Calculated properties

PbMgTeO6 (#163)
functional: r2SCAN shifted to the HSE06 gap
refractive index n (λ → ∞): 2.15
high-frequency relative permittivity: 4.61
n(589 nm): 2.29
long-wavelength birefringence: 0.002
birefringence (λ = 589 nm): 0.028
direct optical absorption onset E_onset at 1 μm⁻¹: 1.91 eV

AsI3 (P-31m)
functional: r2SCAN+rVV10 shifted to the HSE06 gap
refractive index n (λ → ∞): 2.97
high-frequency relative permittivity: 8.82
n(589 nm): 3.54
long-wavelength birefringence: 0.181
birefringence (λ = 589 nm): 0.379
direct optical absorption onset E_onset at 1 μm⁻¹: 2.58 eV
measured: AsI3 (R-3): electronic permittivity = 4.8 (in the basal plane); AsI3 (hexagonal, R-3): refractive index = 2.59 (at 589 nm, in the basal plane, approximate)

Rb2TlCl3 (#71)
functional: r2SCAN+rVV10 shifted to the HSE06 gap
refractive index n (λ → ∞): 1.72
high-frequency relative permittivity: 2.97
n(589 nm): 1.76
long-wavelength birefringence: 0.022
birefringence (λ = 589 nm): 0.029
Abbe's number: 27

C16H14Cu2I2N4S2 (P21/c)
functional: r2SCAN+rVV10 shifted to the HSE06 gap
refractive index n (λ → ∞): 1.99
high-frequency relative permittivity: 3.94
n(589 nm): 2.08
long-wavelength birefringence: 0.204
birefringence (λ = 589 nm): 0.199
direct optical absorption onset E_onset at 1 μm⁻¹: 2.58 eV

PSe (#12)
functional: r2SCAN+rVV10 shifted to the HSE06 gap
refractive index n (λ → ∞): 2.87
high-frequency relative permittivity: 8.21
n(589 nm): 3.26
long-wavelength birefringence: 0.614
birefringence (λ = 589 nm): 0.754
direct optical absorption onset E_onset at 1 μm⁻¹: 1.90 eV

C14H20O2 (#14)
functional: r2SCAN+rVV10 shifted to the HSE06 gap
refractive index n (λ → ∞): 1.66
high-frequency relative permittivity: 2.75
n(589 nm): 1.70
long-wavelength birefringence: 0.263
birefringence (λ = 589 nm): 0.323
Abbe's number: 20

LaPS (#62)
functional: r2SCAN shifted to the HSE06 gap
refractive index n (λ → ∞): 2.98
high-frequency relative permittivity: 8.89
n(589 nm): 3.30
long-wavelength birefringence: 0.150
birefringence (λ = 589 nm): 0.510
direct optical absorption onset E_onset at 1 μm⁻¹: 1.49 eV

Sr2CoPN (#11)
functional: r2SCAN shifted to the HSE06 gap
refractive index n (λ → ∞): 2.84
high-frequency relative permittivity: 8.07
n(589 nm): 3.94
long-wavelength birefringence: 0.952
birefringence (λ = 589 nm): 2.588
direct optical absorption onset E_onset at 1 μm⁻¹: 2.07 eV

Li3LaNp2S6 (C2/m)
functional: r2SCAN shifted to the HSE06 gap
refractive index n (λ → ∞): 2.54
high-frequency relative permittivity: 6.44
n(589 nm): 3.04
long-wavelength birefringence: 0.394
birefringence (λ = 589 nm): 0.839
direct optical absorption onset E_onset at 1 μm⁻¹: 1.82 eV

Na2YWO4(PO4) (#73)
functional: r2SCAN shifted to the HSE06 gap
refractive index n (λ → ∞): 1.70
high-frequency relative permittivity: 2.89
n(589 nm): 1.72
long-wavelength birefringence: 0.041
birefringence (λ = 589 nm): 0.043
Abbe's number: 47

Mg3SnSe4 (#121)
functional: r2SCAN+rVV10 shifted to the HSE06 gap
refractive index n (λ → ∞): 2.42
high-frequency relative permittivity: 5.86
n(589 nm): 2.82
long-wavelength birefringence: 0.076
birefringence (λ = 589 nm): 0.247
direct optical absorption onset E_onset at 1 μm⁻¹: 2.34 eV

CaMg30NiO32 (#123)
functional: r2SCAN+U shifted to the HSE06 gap
refractive index n (λ → ∞): 1.70
high-frequency relative permittivity: 2.88
n(589 nm): 1.71
long-wavelength birefringence: 0.001
birefringence (λ = 589 nm): 0.001
Abbe's number: 66